First-principles data

- C7H8KNO3 [No. 14]: r2SCAN+rVV10 mean atomic volume 9.8 Å³/atom
- GaGeMo [No. 153]: r2SCAN meta-GGA mean atomic volume 15.0 Å³/atom
- C4H5N3O4S [P21/c]: r2SCAN+rVV10 mean atomic volume 9.8 Å³/atom [experiment: volume = 10.30 Å³/atom (150 K, diffraction)]
- Ca3Rh2Zn4 [No. 12]: r2SCAN meta-GGA mean atomic volume 20.3 Å³/atom
- MoO6TiZr [No. 7]: r2SCAN+U mean atomic volume 11.6 Å³/atom
- P3Rh4Sr [No. 123]: r2SCAN meta-GGA mean atomic volume 16.6 Å³/atom
- Al2InSr6 [No. 71]: r2SCAN meta-GGA mean atomic volume 39.5 Å³/atom
- Ag3F10Rb4 [No. 139]: r2SCAN meta-GGA mean atomic volume 17.4 Å³/atom